DFT results

| Formula | Space group | Theory | Remark | Result | experimental value |
|---|---|---|---|---|---|
| Ag8S6Si | Pna21, No. 33 | optB86b-vdW | it relaxed far from the starting structure | lattice parameter a 15.010 Å; unit-cell edge length b 7.407 Å; unit-cell parameter c 10.516 Å | a = 15.058, b = 7.436, c = 10.541 Å (298 K, powder XRD, on the paper's own axes) |
| zincblende aluminium arsenide | - | PBE0 | - | theoretical bandgap 2.75 eV | band gap = 2.16 eV (298 K) |
| BaO5Tm2Zn | Pnma, No. 62 | revPBE | 4f levels left out | theoretical bandgap 3.09 eV | - |
| EuCdGeS4 | Ama2 | LDA | - | lattice parameter a 9.911 Å; unit-cell edge length b 9.779 Å; unit-cell parameter c 6.332 Å | - |
| BiO12Pb3V3 | Cc, No. 9 | optB86b-vdW | - | theoretical bandgap 2.58 eV | - |
| rock-salt BaO | Fm-3m | vdW-DF2 | without LO-TO splitting | highest Γ-point phonon frequency 114 cm⁻¹ | highest zone-centre phonon = 146 cm⁻¹ (infrared TO mode) |
| ZnCo2O4 | Fd-3m | revPBE | without LO-TO splitting | highest Γ-point phonon frequency 659 cm⁻¹ | ZnCo2O4 (Fd-3m): highest zone-centre phonon = 717.8 cm⁻¹ (film, resonance Raman) |
| Fe2O4Yb | R-3m, No. 166 | r²SCAN0 | - | Yb spin moment 0.99 μ_B; Fe spin moment 3.75 μ_B; O spin moment 0.31 μ_B | - |